Calculated properties

PBE predicts that a (100)-oriented Ge3PbSi2 surface (#119) (thickness t = 8.2 Å) has a density of states within about 0.2 eV of the Fermi level of 0.358 states/eV per atom.

PBE+D3(BJ) predicts that Mo2O11Ta2 (#166) has a formation energy of -2.40 eV/atom.

r2SCAN+D3(BJ) gives Ru replacing Ta in LiNbO3-type lithium tantalate (substituted fraction x = 1/8) (remark: doubtful) a computed widest gap near the Fermi level of 1.385 eV. In the lab, undoped LiTaO3 (R3c) shows a band gap of 4.64 eV (optical absorption edge).

PBEsol gives B replacing C (next to 1 Si and 3 Ti) in C2SiTi (#160) (substituted fraction x = 1/14) a largest spin moment on one atom of 0.215 μB.

MACE-MPA-0 (machine-learned potential) gives a neutral missing Cu atom (site 2 of 3) in AuCu3Sn4 (#5) (32-atom supercell, elemental reference states) a formation energy of 0.43 eV.

LDA gives a neutral Al-on-Ga antisite in GaAlO3 (R-3) (40-atom cell) a computed widest gap near the Fermi level of 4.098 eV and a computed gap between filled and empty levels of 4.098 eV. Experiment gives GaAlO3 (alloy, R-3c) a band gap of 6.45 eV (film, XPS energy-loss onset).

LAK gives Li2NbO6Ta (#146) (remark: doubtful: it includes the strain energy of another functional's geometry) an energy of mixing from LiNbO3 and LiTaO3 in the R3c structure of 3.385 meV/atom.

PBE predicts that a (001)-oriented NaCl-type indium arsenide surface (thickness t = 17.3 Å) has a work function of 4.53 eV. Experimentally, InAs (F-43m) has a work function of 4.55 eV (300 K, photoelectric emission).

PBEsol predicts that P replacing O in rutile tin dioxide (#136) (substituted fraction x = 1/16) has a lattice constant a of 4.878 Å, a lattice constant c of 3.269 Å, a mean distance from the doped site to its 3 nearest neighbours of 2.384 Å and a change in volume per atom of 6.102 %.

rev-vdW-DF2 gives a freestanding sheet of MgO2Sn (#39) (layer count 2) a cleavage energy of 0.42 J/m2.

revPBE predicts that GePd4Si3 (#6) (-3% biaxial strain in the (010) plane, indexed on the ordered cell) has a density of states within about 0.4 eV of the Fermi level of 0.266 states/eV per atom.

LAK predicts that Al replacing Si (next to 4 Ge) in CGe3Si2 (#156) (substituted fraction x = 1/8) has a density of states within about 0.4 eV of the Fermi level of 0.117 states/eV per atom.

PBEsol+D3(BJ) predicts that a freestanding sheet of GeSe4Sn (#12) (thickness 1 layer) has an ionization potential of 5.59 eV.

PBE+D3(BJ) gives a freestanding sheet of GaIn5Se6 (#8) (layer count 2) a mean distance to the nearest neighbour of 2.612 Å, a height between the outermost atoms of 13.76 Å and a mean spacing of the layers of 8.282 Å.

PBEsol predicts that a (11-20)-oriented NiAs-type chromium monotelluride surface (#194) (thickness t = 6.0 Å) has a mean distance to the nearest neighbour of 2.695 Å, a distance between the film's outermost nuclei of 4.164 Å and a shortest distance between two atoms of 2.680 Å.

PBE predicts that a (11-20)-oriented Pb5S4Se surface (#166) (thickness t = 8.4 Å) (remark: doubtful: it includes the strain energy of another functional's geometry) has a surface energy of 0.27 J/m2.

r2SCAN gives the (010) surface of Ga2AlAs3 (Imm2) (6.0 Å film) an electron affinity of 4.93 eV.

rev-vdW-DF2 gives AlBCO (#156) (remark: doubtful) a hole mass (harmonic mean over directions) of 0.589 m_e.

PBE gives a (010)-oriented AgAlCu surface (#44) (thickness t = 4.8 Å) a work function of 3.94 eV.

PET-OMat-S+D3(BJ) (machine-learned potential) gives As5Ga4In (#82) a volume of 24.0 Å³/atom.

MACE-MPA-0 (machine-learned potential) predicts that C replacing N in AlBNP (#187) (substituted fraction x = 1/12) (remark: doubtful: it includes the strain energy of another functional's geometry) has a substitution energy of 2.80 eV.

PBE+D3(BJ) gives a freestanding sheet of BrPZn2 (#156) (layer count 2) (remark: doubtful) an ionization potential of 3.98 eV.

PBEsol gives HfO8TiW2 (#65) an elastic Debye temperature of 516.5 K.

PBE predicts that Si substituting for As (site 2 of 5) in Ga4Al2As5Sb (P3m1) (1 in 15) (remark: doubtful) has a substitution energy of 1.47 eV.